First-principles data

orthorhombic LaScO3 in Pnma, +4.5% uniaxial strain along [100], other dimensions held by r²SCAN -> calculated band gap 4.3 eV; vs experimental value: unstrained LaScO3 (Pnma): band gap 6.0 eV (onset of optical conductivity)
Cs2PdBr4 in P4/mmm by r²SCAN (remark: doubtful) -> hole mass (harmonic mean over directions) 3.981 m_e